DFT results

tetragonal MoP [I4₁md] by DFT (PBEsol) => density 7.430 g/cm³, mean distance to the nearest neighbour 2.439 Å, lattice constant a 3.195 Å, lattice constant c 11.11 Å, mean distance from the Mo site to its 6 nearest neighbours 2.443 Å [experiment: MoP (hexagonal, P-6m2): density = 7.34 g/cm³ (298 K)]
trigonal Ga₂PAs [P3m1], with the lattice vectors of In₂PAs by r²SCAN+D4 (remark: without LO-TO splitting) => top optical phonon 291 cm⁻¹
rhombohedral In₂ClBr [R3̄m] by HSE06@PBE => computed smallest direct gap 1.481 eV
orthorhombic ZrTiSi₂ [Pmn2₁], -3% uniaxial strain parallel to [010] by r2SCAN meta-GGA (remark: doubtful: the average over energy may be far from the value at the Fermi level itself, and can even change the other way) => density of states within about 0.2 eV of the Fermi level 0.264 states/eV per atom
pyrochlore La2Ti2O7 [Fd-3m], +2% biaxial strain in the (001) plane, other dimensions held by HSE06 hybrid DFT => computed smallest direct gap 4.266 eV [experiment: unstrained La2Ti2O7 (P21): optical gap = 4.0 eV]
Ruddlesden–Popper Sr₃Ir₂O₇ [Ccce], +1% uniaxial strain parallel to [100] by r2SCAN meta-GGA => volume 13.3 Å³ per atom
Na3PS2Se2 [Cc], P1 order by MACE-MPA-0 (machine-learned potential) => volume 23.8 Å³ per atom
hexagonal HfSiC₂ [P6₃mc] by DFT-LDA => density 7.530 g/cm³, mean distance to the nearest neighbour 1.931 Å, lattice constant a 3.321 Å, lattice constant c 10.65 Å, mean distance from the Hf site to its 4 nearest neighbours 2.100 Å
trigonal ZrSn₃S₄Se₄ [P3m1] by PET-MAD-S 1.6+D3(BJ) (machine-learned potential) => shear modulus (Hill average) 22.88 GPa, Young's modulus (Hill average) 57.30 GPa, elastic constant C11 117.3 GPa, elastic constant C12 36.22 GPa, elastic constant C13 12.05 GPa, elastic constant C33 42.58 GPa
GeBi₂Te₄, atomically thin sheet by r2SCAN meta-GGA => electron affinity 4.13 eV
TaSe₂, atomically thin sheet by DFT (PBEsol) => work function 5.43 eV
In3AlAs3Bi [Amm2] by DFT (PBEsol) => shear modulus (Hill average) 21.30 GPa, Young's modulus (Hill average) 56.09 GPa, Poisson's ratio (Hill average) 0.317, longitudinal speed of sound in a polycrystal 3.710 km/s, transverse speed of sound in a polycrystal 1.922 km/s, elastic Debye temperature 208.5 K
Si-I by DFT-LDA => shear modulus (Hill average) 65.84 GPa, Young's modulus (Hill average) 161.0 GPa, elastic constant C11 163.9 GPa, elastic constant C12 63.07 GPa, elastic constant C44 78.70 GPa [experiment: shear modulus = 66.2 GPa, Young's modulus = 160 GPa (roughly), C11 = 165.8 GPa (diamond cubic, single crystal, 298 K, p-type, 410 ohm cm), C12 = 63.9 GPa (diamond, single crystal, pure), C44 = 79 GPa (diamond, single crystal, 298 K, p-type, 160 ohm cm, Debye-Sears effect)]
α-Sc, external pressure of 1.5 GPa by DFT (PBEsol) (remark: without LO-TO splitting) => top optical phonon 245 cm⁻¹ [experiment: Sc (P63/mmc) at ambient pressure: highest zone-centre phonon = 230.5 cm⁻¹ (inelastic neutron scattering)]
Ni2AgSn [Fm-3m], +2.4% biaxial strain in the (111) plane by DFT (PBEsol) => density of states at the Fermi level 0.576 states/eV per atom, mean Fermi velocity 6.134 10⁵ m/s, energy relative to the unstrained cell 13.99 meV/atom, mean in-plane stress, positive in tension 6.393 GPa
trigonal VCrMo₂N₄ [P3̄m1], under biaxial strain of -3.6% in the (0001) plane by DFT (PBE) (remark: doubtful) => strain normal to the (0001) plane 1.888 %